First-principles data

| formula | symmetry | system | functional | remark | result | experiment |
|---|---|---|---|---|---|---|
| Rh3Ge2 (rhodium germanide) | P-3m1, No. 164 | aluminum at the germanium position, sublattice concentration 1/12 | DFT (r2SCAN) | - | lattice parameter a 4.077 angstrom; unit cell dimension c 5.186 angstrom; mean distance between the dopant and its 8 nearest neighbours 2.538 angstrom; per-atom volume change ΔV/V_0 -0.368 % | - |
| Cu3NbS2Te2 | Cmm2, No. 35 | neutral niobium self-interstitial, supercell size: 32 atoms | hybrid DFT (HSE06) | doubtful | calculated widest band gap in the vicinity of the Fermi level 0.724 eV | - |
| KNaLiRhH6 | F-43m | - | DFT (r2SCAN) | - | formation enthalpy -0.41 eV/atom | - |
| In4Ga2As3Sb3 | P1 | - | SOGGA11 | - | calculated occupied-unoccupied gap 0.000 eV | - |
| intermetallic TiAgIn | C2/m, No. 12 | (001) facet, film 9.6 angstroms in thickness | hybrid DFT (HSE06) | doubtful: a label or description may not fit the structure that was computed | magnetic moment per atom 0.61 μB/atom | - |
| TiCr5Si2 (titanium chromium silicide) | P-4m2, No. 115 | - | DFT (r2SCAN) | - | V/N 11.8 Å³ per atom | - |
| intermetallic TiRh4Zn2Al | P4/mmm, No. 123 | hafnium at the titanium position, sublattice concentration 1/4 | DFT-PBEsol | - | density of states N(E) averaged over approximately E_F ± 0.4 eV 0.254 states/eV per atom | - |
| Cs2SnCl6 (cesium tin chloride) | P-3m1, No. 164 | (10-10) facet, film 18.7 angstroms in thickness | hybrid DFT (HSE06) | - | calculated band gap 4.18 eV | bulk Cs2SnCl6 (Fm-3m): optical gap 4.53 eV (powder, diffuse reflectance) |
| Ti4Rh4AsP3 | P-43m, No. 215 | - | DFT (r2SCAN) | - | orientationally averaged effective hole mass (harmonic average) 0.557 mₑ; modulus of rigidity (Hill average) 64.58 GPa; E_Hill 173.2 GPa; formation energy referenced to the F-43m phases of TiRhAs and TiRhP 3.843 meV/atom; Poisson's ratio ν_H in the Hill approximation 0.341; v_L (polycrystal) 6.318 km s⁻¹ | - |
| MnPt2Zn8 | Immm | (001) surface, 10.5 Å film | HISS | not the ground state | calculated band gap 0.00 eV | - |
| KMnF4 (potassium manganese fluoride) | P21/c, No. 14 | (010) facet, film 7.7 angstroms in thickness | BEEF-vdW | - | magnetic moment per atom 0.67 μB/atom | - |
| Y2RhSi3 | P63/mmc | Zr substituting for Y (next to 12 Si), 1 in 8 | hybrid DFT (HSE06) | - | density of states N(E) averaged over approximately E_F ± 0.4 eV 0.234 states/eV per atom | - |